First-principles data

We ran DFT (PBE) on iron monosilicide (P6_3/mmc, no. 194) (NiAs-type before relaxation) (remark: doubtful: it includes the strain energy of another functional's geometry) and found that its total-energy difference E − E_P213 is 175.4 meV per atom.
We ran DFT (PBE) on Cu1 In1 Sb2 Zn1 (Pmmm, no. 47) (at 6 GPa) and found that its unit cell dimension a is 3.045 Å, its b-axis length is 3.811 Å, its lattice parameter c is 9.315 Å, its ρ_calc is 7.485 g/cm^3, its mean nearest-neighbour distance is 2.692 Å and its shortest In–neighbor distance in the first coordination shell is 3.004 Å.
When PtNi3GeSi3 (Pm) (+3% uniaxial strain along [100]) is calculated with SevenNet-l3i5 (machine-learned potential), the strain energy E_s is 3.145 meV per atom and the σ_uniaxial (tensile > 0) is 2.419 GPa.
When nickel monoaluminide (C2/m, no. 12) is calculated with DFT (PBEsol), the average DOS within approximately ±0.2 eV of the Fermi level is 0.515 states/eV per atom.
We ran DFT (PBEsol) on zabuyelite (lithium carbonate) (C2/c, no. 15) and found that its shortest O–neighbor distance in the first coordination shell is 1.281 Å and its largest O–ligand distance in the first coordination shell is 1.302 Å.
In the lab, ZnS (10-layer polytype, P63mc) shows a volume of 19.76 Å³/atom (diffraction). When 6H-zinc sulfide (P6_3mc, no. 186) is calculated with PET-OMat-S (machine-learned potential), the V/N is 20.2 A^3/atom.
We ran PET-OMat-S (machine-learned potential) on DyY (P-6m2) (+2.4% uniaxial strain along [0001]) and found that its V/N is 32.7 A^3/atom.
We ran RPBE on In3AlAs4 (P3m1) and found that its V/N is 29.3 A^3/atom.